| Formula | Symmetry | System | expt. | Functional | Remark | Highest Γ-point phonon frequency [1/cm] |
|---|---|---|---|---|---|---|
| Zn4S3Se | Pmn21 | - | - | PET-OMat-S (machine-learned potential) | without LO-TO splitting | 313 |
| Cs₃TaO₈ (cesium tantalum oxide) | I4̄2m, no. 121 | - | highest zone-centre phonon 830 cm⁻¹ (powder, room-temperature Raman) | PBEsol | without LO-TO splitting | 900 |
| intermetallic TaV₂W₃ | Amm2, no. 38 | - | - | PET-OMAD-S (machine-learned potential) | without LO-TO splitting | 260 |
| TiTaMo₂Ge₂ (titanium tantalum molybdenum germanide) | P4mm, no. 99 | - | - | PBEsol | without LO-TO splitting | 275 |
| AlGa₅N₂P₄ | P3m1, no. 156 | +1.6% biaxial strain in the (11-20) plane | - | r2SCAN | without LO-TO splitting | 623 |
| Ni₃ZnC (nickel zinc carbide) | Pm3̄m, no. 221 | +1.6% biaxial strain in the (001) plane | - | CHGNet 0.3.0 (machine-learned potential) | without LO-TO splitting | 382 |
| SrSnSe₂ (strontium tin selenide) | Cm, no. 8 | - | - | PBEsol | without LO-TO splitting | 161 |
| Al₃Ga₄N₃Sb₄ | R3m, no. 160 | - | - | PET-OMAD-S (machine-learned potential) | without LO-TO splitting | 685 |
| BiS₆Sb₃ | Pm, no. 6 | - | - | rVV10 | without LO-TO splitting | 272 |
| Hf₂NbV₅S₁₂ (hafnium niobium vanadium sulfide) | P1, no. 1 | - | - | HSE06 | without LO-TO splitting | 434 |
| intermetallic Cs₂SrMgBi₂ | P4̄m2, no. 115 | - | - | r2SCAN | without LO-TO splitting | 177 |
| hexagonal Sb₂Te | - | - | Sb2Te (P-3m1): highest zone-centre phonon 162 cm⁻¹ (film, Raman at room temperature) | r2SCAN+D3(BJ) | without LO-TO splitting | 176 |
| Co₂Al₂Si (cobalt aluminum silicide) | P3̄m1, no. 164 | - | - | PBEsol | without LO-TO splitting | 394 |
| Ag₄GeSiTe₆ | Cm, no. 8 | - | - | r2SCAN | without LO-TO splitting | 353 |
| CdIn₄P₄Se | R3m, no. 160 | - | - | r2SCAN | without LO-TO splitting | 327 |
| intermetallic MgLaAg₂Hg₂ | P3̄m1, no. 164 | - | - | PBEsol | without LO-TO splitting | 200 |